Formula, Space group, System, Method, Remark, Result, lab value
In2SeS2, I41md, -, r²SCAN, -, volume per atom 31.2 Å³ per atom, -
antifluorite dimagnesium silicide, -, -, r²SCAN+rVV10, -, E_form -0.20 eV atom⁻¹, formation enthalpy = -67 kJ/mol
CoGa3, #136, "(111) surface plane, spin polarization neglected", r²SCAN, -, surface energy 1.06 J/m2, -
ZrTiSb, I4/mmm, (112) surface, r²SCAN, -, surface energy 1.24 J/m2, -
α-manganese(II) molybdate, #12, -, r²SCAN+U, -, net magnetization 0.00 μ_B/atom, -
Ag2Ga2Se3S, #5, -, HSE06 with spin-orbit coupling, -, HSE06 direct–fundamental gap difference including SOC 0.00 eV; E_g(HSE06) − E_g(HSE06+SOC) 0.04 eV, -
SmErO3, #62, -, r²SCAN, 4f moments left out, net magnetization 0.00 μ_B/atom, -
monoclinic gallium monotelluride, #12, interstitial chlorine (Cl(i)), "the study of a defect (r²SCAN+rVV10, against HSE06's band edges)", -, defect formation enthalpy at mid-gap E_F under the growth conditions most favourable to the defect 1.71 eV; energy to form the interstitial from its elemental reservoir at a mid-gap Fermi level -0.20 eV, -
MgIn2Te2S2, #166, -, HSE06+D3, -, E_form -0.78 eV atom⁻¹, -
CuIn2Se3I, Cm, -, r²SCAN, -, net magnetization 0.00 μ_B/atom, -
olivine dicobalt silicate, -, -, r²SCAN, -, volume per atom 10.4 Å³ per atom, volume = 10.54 Å³/atom (diffraction)
Heusler CeCu2In, -, -, r²SCAN, -, G 38 GPa; Young's modulus 98 GPa, -
Ga2(SO4)(TeO3)(OH)2, #11, -, r²SCAN+D4, -, B_0 59 GPa, -
Y2Zn3, #63, -, r²SCAN, -, B_0 69 GPa, -
Cu16ScIn7Al8Se16S16, #1, -, r²SCANh, -, E_form -0.82 eV atom⁻¹, -
TlSO3F, #62, -, HSE06, -, E_form -1.51 eV atom⁻¹, -